Calculated properties

Compound, Symmetry, System, Theory, Remark, Result, measured
Ga1 In2 Se1 Te2, P3m1, "indium-site lead (PbIn) (next to 6 Te), with 12.5% lead", r²SCAN, -, D(E) averaged from about 0.4 eV below to about 0.4 eV above EF 0.367 states/eV per atom, -
Ge1 In2 Te4, R3m, "atomically thin sheet, 2-layer stack", LDA, doubtful, work function Φ 5.3 eV, -
Co1 Cu1(11-20) surface, R-3m, 6.2 Å slab, PBEsol, -, work function Φ 4.6 eV, -
Al6 Zn1, R-3m, "neutral nitrogen in an interstitial position (N_i), 28-atom supercell, Al-rich conditions", LDA, doubtful: it includes the strain energy of another functional's geometry, defect formation energy -2.1 eV, -
Ca1 F4 Sr1, R-3m, "neutral fluorine self-interstitial (F_i), 24-site supercell", HSE06@PBE, -, calculated largest energy gap near the Fermi level 6.565 eV; calculated ε(lowest unoccupied) − ε(highest occupied) 2.558 eV; total spin magnetic moment of the cell 1 Bohr magnetons; largest local spin magnetic moment μ_spin 0.422 Bohr magnetons, -
Al2 C2 Ti1 V3, P3m1, -, r²SCAN, doubtful: it includes the strain energy of another functional's geometry, ΔHf -0.7 eV per atom, -
Cu1 In1 Te2(11-20) surface, P3m1, 8.8 Å slab, RPBE, -, calculated min. direct gap 0.302 eV, bulk Cu1 In1 Te2 (I-42d): band gap = 0.95 eV
Ge3 N4, I-43d, -, LDA, -, calculated largest energy gap near the Fermi level 1.897 eV; calculated ε(lowest unoccupied) − ε(highest occupied) 1.897 eV, -
Ac4 Ge2 Hg1 Li1, R-3m, "actinium-site barium (BaAc) (8-fold site), with 6.25% barium", r²SCAN, -, lattice parameter along the a axis 5.595 angstrom; length of lattice vector c 27.55 angstrom; mean dopant–neighbour distance over the 8 closest atoms 3.463 angstrom; change in cell volume per atom 0.324 %, -
wurtzite GaN, P63mc, "(10-10) surface, 8.3 Å film", PBE, -, calculated bandgap energy 1.7 eV, "bulk GaN (P63mc): band gap = 3.45 eV (298 K, direct)"
C2 Ca1 K2 O6, R-3m, "neutral vacant carbon site (VC), 33-site supercell", r²SCAN, -, calculated largest energy gap near the Fermi level 3.230 eV; calculated ε(lowest unoccupied) − ε(highest occupied) 1.027 eV, -
HfSSe, P-3m1, "P substituting for S, 12.5% P", LDA, doubtful, total spin magnetic moment of the cell 0.000 Bohr magnetons; largest local spin magnetic moment μ_spin 0.000 Bohr magnetons, -
Hf1 Si2 Ti1(11-20) surface, R-3m, 7.6 Å slab, PBE, -, D(E) averaged from about 0.2 eV below to about 0.2 eV above EF 0.814 states/eV per atom, -
Ni2GeSi, P21/m, "(001) surface, 17.0 Å film", PBEsol, -, D(E) averaged from about 0.2 eV below to about 0.2 eV above EF 0.349 states/eV per atom, -
CuAu-ordered GaAlAs2, P-4m2, "neutral aluminum self-interstitial (Al_i), 32-site supercell", LDA, -, maximum atomic displacement in the host lattice 2.394 angstrom, -
Cu1 O1(101) surface, P4_2/mmc, 10.2 Å slab, LDA, -, D(E) averaged from about 0.2 eV below to about 0.2 eV above EF 0.630 states/eV per atom, -